Simulation summary

- rhombohedral Mo₃CP₂ in R32: PET-MAD-S 1.6 (machine-learned potential) formation energy -0.36 eV per atom
- GaAl3PAs3 in Amm2: PET-MAD-S 1.6 (machine-learned potential) formation energy -0.60 eV per atom
- tetragonal Nb₂Cr₂CN in P4mm: SevenNet-0 (machine-learned potential) formation energy -0.58 eV per atom
- CrFeNi4S8 in F-43m: GGA-PBEsol formation energy -0.47 eV per atom
- BiSbV2O8 in P422: GGA-PBEsol formation energy -1.95 eV per atom
- gamma-aluminum hydride: GGA-PBE (remark: doubtful: it includes the strain energy of another functional's geometry) formation energy 0.00 eV per atom; vs experimental value: formation enthalpy -7.1 kJ/mol (powder, DSC)
- Zn₄PbGe₃O₈, sheet: AM05 formation energy -0.99 eV per atom
- rhombohedral In₃Al₂AsSb₄ in R3m: GGA-PBEsol formation energy -0.09 eV per atom